Computed values

Formula & Symmetry & System & Method & Calculated Eg^dir [eV] & experiment \\
\hline
α-CsHF2 & I4/mcm & (100) surface, 15.3 Å film & HSE06@PBE & 8.422 & - \\
Ba2CaMoO6 & Fm-3m & - & vdW-DF & 2.112 & - \\
ordered Hf0.5Ti0.5O2 & Pc & - & DFT-HSE06 & 4.064 & - \\
cotunnite-type CaH2(010) & Pnma & 7.1 Å slab & PBEsol+D3(BJ) & 3.170 & - \\
Bi3SbTe6 & Pm & sheet, 2 layers & DFT (LDA) & 0.528 & - \\
ordered Al0.4Ga0.6P(100) & I-4m2 & 7.8 Å slab & DFT (LDA) & 1.740 & - \\
beta-HgS & - & - & DFT-HSE06 & 0.386 & HgS (F-43m): optical gap 0.54 eV (film, absorption edge from transmission and reflection) \\
ordered SnSe0.75S1.25 & Cm & 2D sheet, 2 layers thick & DFT-r2SCAN & 1.310 & bulk SnSe0.75S1.25 (alloy, P-3m1): optical gap 1.71 eV (300 K, piezoreflectance) \\